## bcc Fe [Im-3m], at 2 GPa
PBE results
elastic constant C12: 161.5 GPa
elastic constant C44: 105.6 GPa
largest spin moment on one atom: 2.166 μB
Poisson's ratio (Hill average): 0.313
longitudinal speed of sound in a polycrystal: 6.270 km/s
transverse speed of sound in a polycrystal: 3.273 km/s
lab value: Fe (Im-3m) at ambient pressure: C44 = 114 GPa (single crystal, 300 K), ordered moment = 2.18 μB (for Fe, spin moment, 3d plus 4s, neutron diffraction), longitudinal speed of sound = 5900 m/s, or 5.9 km/s (298 K); Fe (bcc, Im-3m) at ambient pressure: Poisson's ratio = 0.288 (polycrystal), transverse speed of sound = 3.1 km/s (298 K); Fe (α, Im-3m) at ambient pressure: C12 = 140 GPa (298 K)

## nickel
PBE results
elastic constant C12: 160.9 GPa
elastic constant C44: 132.7 GPa
largest spin moment on one atom: 0.714 μB
Poisson's ratio (Hill average): 0.293
longitudinal speed of sound in a polycrystal: 6.069 km/s
transverse speed of sound in a polycrystal: 3.284 km/s
lab value: C12 = 153 GPa (fcc), C44 = 122 GPa (single crystal, 298 K, zero magnetic field), ordered moment = 0.6 μB (fcc, for Ni, 0 K, neutron diffraction), Poisson's ratio = 0.31 (fcc, 298 K), longitudinal speed of sound = 5.6 km/s (approximate), transverse speed of sound = 2.96 km/s (polycrystal, 293 K)

## Co [Fm-3m]
r2SCAN results
elastic constant C12: 176.9 GPa
elastic constant C44: 170.1 GPa
largest spin moment on one atom: 1.944 μB
lab value: C12 = 160 GPa (298 K), C44 = 92 GPa (298 K); Co (cubic close-packed (fcc), nanocrystalline, Fm-3m): ordered moment = 1.8 μB (film, 21.6 nm, for Co, 300 K, SQUID magnetometry)